DFT results

InTe-II by PET-MAD-S 1.6 (machine-learned potential) => cell volume per atom 30 A^3/atom [lab value: volume 29.22 Å³/atom (diffraction)]
HgZnBr4, 2D slab by PBE => CBM depth below vacuum 4.7 eV
antifluorite Mg2Sn [Fm-3m, #225], external pressure of 6 GPa by SCAN (remark: doubtful: the gap is so narrow that the bands may be crossed or inverted) => theoretical smallest direct gap 2.282 eV [lab value: Mg2Sn (Fm-3m) at ambient pressure: smallest direct gap 1.2 eV]
CoPtCu2 [P4mm, #99] by RPBE => net spin moment 0.5 Bohr magnetons per atom
AlSbO3 [Pm-3m, #221] by PBE => GH 113.7 GPa, VRH Young's modulus 284.3 GPa, second-order elastic constant C11 319.3 GPa, second-order elastic constant C12 124.8 GPa, second-order elastic constant C44 126.3 GPa
cubic InP [F-43m, #216], under +2.4% shear between [110] and [001] by PBEsol => elastic strain energy 2.000 meV per atom, shear stress σs 1.053 GPa
Na6ZnCd2 [C2/m] by PET-MAD-S 1.6 (machine-learned potential) => E_f 0.0 eV atom⁻¹
3R-MoS2 [R3m], +1% biaxial strain in the (0001) plane by GW (G0W0@PBEsol) => theoretical VBM–CBM gap 1.1 eV
Fe2Co3Pt [Cmmm], -3% uniaxial strain along [001] by MACE-MPA-0 (machine-learned potential) => cell volume per atom 12 A^3/atom
Ga3AlAs4 [Pm, #6] by LDA => theoretical VBM–CBM gap 0.7 eV [lab value: Ga0.75Al0.25As (alloy, F-43m): band gap 1.81 eV (film, 300 K, direct, reflectivity)]
WReS3Se, 2D slab, uniaxial ΔL/L0 = +3% along the in-plane direction orthogonal to a shortest lattice vector by LDA => theoretical VBM–CBM gap 0.0 eV
In6AsSb5 [P3m1], +1% biaxial strain in the (0001) plane by PET-OMat-S (machine-learned potential) => cell volume per atom 36 A^3/atom
BaSnF4 [P21], on the lattice of PbSnF4 by PBEsol => theoretical VBM–CBM gap 3.8 eV
NiFe [P-6m2, #187], [1-100] axis strained uniaxially by -1.6% by PBEsol => Fermi-surface average of vF 3.334 10⁵ m/s, spin polarization near EF -44.35 %, highest spin magnetic moment among all atomic sites 2.396 μB, elastic strain energy 1.965 meV per atom, σ_uniaxial (tensile > 0) -3.326 GPa [lab value: unstrained NiFe (alloy, Fm-3m): ordered moment 2.6 μB (for Fe, neutron diffuse scattering)]
TaWCo6 [P-6m2, #187] by MACE-MPA-0 (machine-learned potential) => cell volume per atom 12 A^3/atom
GeSi7 [R3m, #160], -2% isotropic strain within the (0001) plane by CHGNet 0.3.0 (machine-learned potential) => elastic strain energy 7.273 meV per atom, half-trace of the in-plane stress tensor (compression negative) -2.967 GPa
LiCaFeF6 [P-31c, #163] by PBE+U => cell volume per atom 13 A^3/atom
CaGa2Sb2 [R-3m, #166] by PBEsol => theoretical VBM–CBM gap 0.0 eV
InGa2Al3As6 [Pm] by PBEsol => theoretical smallest direct gap 0.809 eV
orthorhombic CrVO4 [Cmcm] by PBE => a-axis length 5.585 Å, cell length b 8.355 Å, c-axis lattice parameter 6.103 Å, theoretical density 3.893 g cm⁻³, mean nearest-neighbour (NN) spacing 1.763 Å, minimum distance from O to its nearest neighbors 1.669 Å [lab value: a = 5.589, b = 8.252, c = 5.993 Å (on the paper's own axes)]
Ga [Cmce], -3% biaxial strain in the (001) plane by PBEsol => a-axis length 4.363 Å, cell length b 7.417 Å, c-axis lattice parameter 4.625 Å, theoretical density 6.188 g cm⁻³, mean nearest-neighbour (NN) spacing 2.453 Å, minimum distance from Ga to its nearest neighbors 2.453 Å [lab value: Ga (Cmce): a = 4.521, b = 7.662, c = 4.527 Å (293 K, on the paper's own axes); unstrained Ga (face-centred orthorhombic, Cmce): density 5.91 g/cm³ (293 K)]
MgCd2ZnO4 [Amm2, #38], -1.2% isotropic strain within the (001) plane by PBEsol => a-axis length 3.330 Å, cell length b 6.642 Å, c-axis lattice parameter 9.969 Å, theoretical density 5.702 g cm⁻³, mean nearest-neighbour (NN) spacing 2.028 Å, minimum distance from O to its nearest neighbors 1.975 Å
Pb5Zr3Ti2O15 [R3m], -2.4% biaxial strain in the (0001) plane by LDA => hole conductivity effective mass (directional harmonic mean) 0.703 m_e
A15 Nb3Ga [Pm-3n], +3% uniaxial strain along [001], other dimensions held by PBE => theoretical VBM–CBM gap 0.0 eV [lab value: unstrained Nb3Ga (Pm-3n): band gap 0 eV (a metal, no gap)]
CuAu-I ordered GaInAs2 [P-4m2, #115], +1% isotropic strain within the (001) plane by r2SCAN => cell volume per atom 26 A^3/atom
CdZn2O3 [Imm2, #44], (001) biaxial strain, ε∥ = +3%, ε⊥ = 0 by PBEsol => mean nearest-neighbour (NN) spacing 2.044 Å, minimum distance from Zn to its nearest neighbors 2.005 Å, first-shell Zn bond distance (max.) 2.029 Å
ZrTi3O8 [Cm] by CHGNet 0.3.0 (machine-learned potential) => cell volume per atom 13 A^3/atom
Mo3Al5 [P4/mmm, #123], under +4.5% shear between [110] and [001] by LAK => electronic DOS in a window of about ±0.2 eV centered on the Fermi energy 0.565 states/eV per atom, elastic strain energy 8.434 meV per atom, shear stress σs 3.884 GPa
La2ScAlO6 [Fm-3m, #225] by PBE => electron band mass 0.65 m_e
1T-HfSe2 [P-3m1, #164], -0.5% isotropic strain within the (0001) plane by GW (G0W0@PBE) => theoretical VBM–CBM gap 0.8 eV [lab value: unstrained HfSe2 (CdI2 type, P-3m1): band gap 1.13 eV (indirect, optical absorption)]
K2PbBr6 [P4/mnc, #128] by PET-MAD-S 1.6 (machine-learned potential) => second-order elastic constant C44 5.80 GPa, Hill-averaged Poisson ratio 0.299, longitudinal acoustic velocity (polycrystalline average) 2.299 km/s, polycrystalline transverse sound velocity 1.230 km/s, Debye temperature derived from elastic moduli 126.1 K
BiSbO4 [P-4m2], at 5 GPa by HSEsol => theoretical VBM–CBM gap 0.0 eV